PBEsol predicts that PdSeO4 (C2/c) has a lattice constant a of 7.814 Å, a lattice constant b of 6.409 Å, a lattice constant c of 7.666 Å, a density of 4.366 g/cm³, a mean distance to the nearest neighbour of 1.742 Å and a β of the conventional cell of 98.80 °. As measured, it has a = 8.171, b = 5.286, c = 8.115 Å (single crystal, single-crystal X-ray diffraction, on the paper's own axes). LDA gives orthorhombic PbSnSTe (Pmm2) (-0.5% biaxial strain in the (001) plane) a lattice constant a of 4.240 Å, a lattice constant b of 6.039 Å, a lattice constant c of 4.528 Å, a density of 6.956 g/cm³, a mean distance to the nearest neighbour of 2.876 Å and a shortest distance from S to its first shell of neighbours of 2.716 Å. PBEsol gives monoclinic ordered Ge0.25Si0.75O2 (C2) (-1% uniaxial strain along [001]) a lattice constant a of 7.112 Å, a lattice constant b of 7.106 Å, a lattice constant c of 6.940 Å, a density of 2.698 g/cm³, a mean distance to the nearest neighbour of 1.634 Å and a shortest distance from O to its first shell of neighbours of 1.619 Å. LDA gives hexagonal Co4InTl (P-6m2) (at 4 GPa) a lattice constant a of 4.246 Å, a lattice constant c of 4.995 Å, a density of 11.82 g/cm³, a mean distance to the nearest neighbour of 2.447 Å, a shortest distance from Co to its first shell of neighbours of 2.440 Å and a longest distance from Co to its first shell of neighbours of 2.764 Å. r²SCAN gives monoclinic NiWO4 (+1.5% biaxial strain in the (001) plane) a lattice constant a of 4.655 Å, a lattice constant b of 5.748 Å, a lattice constant c of 4.866 Å, a density of 7.818 g/cm³, a mean distance to the nearest neighbour of 1.883 Å and a shortest distance from Ni to its first shell of neighbours of 2.034 Å. Measurements on NiWO4 (P2/c) find a = 4.599, b = 5.664, c = 4.91 Å (powder X-ray diffraction, on the paper's own axes). PBE gives rhombohedral InGaAl2O6 (R3) a lattice constant a of 5.054 Å, a lattice constant c of 13.74 Å, a density of 5.484 g/cm³ and a mean distance to the nearest neighbour of 1.929 Å. PBE predicts that tetragonal ScGeSbTe4 (I-4m2) (+0.75% biaxial strain in the (001) plane) has a lattice constant a of 6.079 Å, a lattice constant c of 11.90 Å, a density of 5.660 g/cm³, a mean distance to the nearest neighbour of 2.977 Å, a shortest distance from Sc to its first shell of neighbours of 2.899 Å and a longest distance from Sc to its first shell of neighbours of 3.040 Å. PBEsol gives a sheet of MgCdCl4 (+2% uniaxial strain in its plane, at right angles to a shortest lattice vector) a lattice constant a of 3.681 Å, a lattice constant b of 6.572 Å, a mean distance to the nearest neighbour of 2.536 Å, a height between the outermost atoms of 2.823 Å, a shortest distance from Cl to its first shell of neighbours of 2.516 Å and a longest distance from Cl to its first shell of neighbours of 2.650 Å. PBE gives RuFeNiAl (F-43m) a lattice constant a of 5.881 Å, a density of 7.922 g/cm³, a mean distance to the nearest neighbour of 2.546 Å, a shortest distance from Al to its first shell of neighbours of 2.546 Å and a longest distance from Al to its first shell of neighbours of 2.546 Å. PBEsol predicts that hexagonal LiNbNCl (P-6m2) (at 9 GPa) has a lattice constant a of 2.978 Å, a lattice constant c of 12.32 Å, a density of 5.239 g/cm³, a mean distance to the nearest neighbour of 2.258 Å, a shortest distance from Nb to its first shell of neighbours of 2.139 Å and a longest distance from Nb to its first shell of neighbours of 2.534 Å. PBE predicts that trigonal B2AlP2As (P3m1) has a lattice constant a of 3.485 Å, a lattice constant c of 8.774 Å, a density of 3.338 g/cm³, a mean distance to the nearest neighbour of 2.045 Å, a shortest distance from P to its first shell of neighbours of 1.960 Å and a longest distance from P to its first shell of neighbours of 2.104 Å. PBE gives tetragonal Nd3V4Cd3 (I-4) a lattice constant a of 11.42 Å and a lattice constant c of 7.113 Å. r²SCAN gives NaLiAu2Ge2 (Imm2) a lattice constant a of 4.318 Å, a lattice constant b of 6.924 Å, a lattice constant c of 7.605 Å, a density of 8.313 g/cm³, a mean distance to the nearest neighbour of 2.675 Å and a shortest distance from Li to its first shell of neighbours of 2.991 Å. PBE gives hexagonal SmCr2Cu2Al (P6/mmm) a lattice constant a of 9.076 Å and a lattice constant c of 4.297 Å. PBE predicts that CrN (I4/mmm) has a lattice constant a of 2.932 Å, a lattice constant c of 4.119 Å, a density of 6.191 g/cm³, a mean distance to the nearest neighbour of 2.060 Å, a shortest distance from Cr to its first shell of neighbours of 2.060 Å and a longest distance from Cr to its first shell of neighbours of 2.073 Å. Measurements on CrN (fcc, Fm-3m) find a density of 6.12 g/cm³. PBEsol gives orthorhombic ordered Sn0.25Si0.75 (Fmm2) (+3% uniaxial strain along [001]) a lattice constant a of 4.000 Å, a lattice constant b of 9.478 Å, a lattice constant c of 10.47 Å, a density of 3.396 g/cm³, a mean distance to the nearest neighbour of 2.425 Å and a shortest distance from Sn to its first shell of neighbours of 2.565 Å.